Calculated properties

Formula	Symmetry	Case	Functional	Result	lab value
monoclinic Ge2TiTe4	C2/m	-	GAM	V/N 32.4 Å3/atom	-
hexagonal ScAuGa	P-6m2	-	revTPSS	heat of formation -0.76 eV atom⁻¹	-
orthorhombic ScVO3	Pnma	uniaxial [010] strain of -0.5%	DFT (PBEsol)	largest local spin magnetic moment μ_spin 1.505 μB; strain energy per atom 0.150 meV atom⁻¹; applied uniaxial stress (σ > 0 for tension) -0.968 GPa	-
cubic Rb2LiAlH6	Fm-3m	-	LAK	electron effective mass 0.48 m_0	-
AgSeO3	P21/m	on the lattice of AgTeO3	DFT (PBEsol)	Debye temperature Θ_D from the average sound velocity 261.7 K	-
hexagonal HgO	-	uniaxial [11-20] strain of -1%	HSE06+D3	theoretical band gap 2.65 eV	unstrained HgO (Pnma): band gap = 2.19 eV (powder, photoconductivity)
tetragonal MnCuZn6	P4/mmm	(001) biaxial strain, ε_∥ = +3%, ε_⊥ = 0	DFT (PBEsol)	nearest-neighbor distance averaged over all atoms 2.649 Å; shortest Zn–neighbor distance in the first coordination shell 2.641 Å; maximum first-shell Zn–neighbour separation r_max 2.826 Å	-
Hf4BP3	Pm-3m	-	PBEsol+SOC	density of states N(E) averaged over approximately E_F ± 0.2 eV 0.370 states/eV per atom	-
Ti3Ta2NbGe4	Amm2	+2% biaxial strain in the (001) plane	r2SCAN meta-GGA	density of states N(E) averaged over approximately E_F ± 0.2 eV 0.347 states/eV per atom; strain energy per atom 11.69 meV atom⁻¹; average in-plane normal stress (+ tensile, − compressive) 5.765 GPa	-
monoclinic KNa2Au3AsP	Cm	Cm-type ordering	PET-OMat-S (machine-learned potential)	heat of formation -0.46 eV atom⁻¹	-
monoclinic ordered Ga0.125Al0.875P0.25As0.75	Pm	-	HSE06 hybrid DFT	theoretical direct band gap 2.106 eV; orientationally averaged effective hole mass (harmonic average) 0.268 m_0	-
monoclinic CoPt4Ni8	C2/m	-	optPBE-vdW	theoretical band gap 0.00 eV	-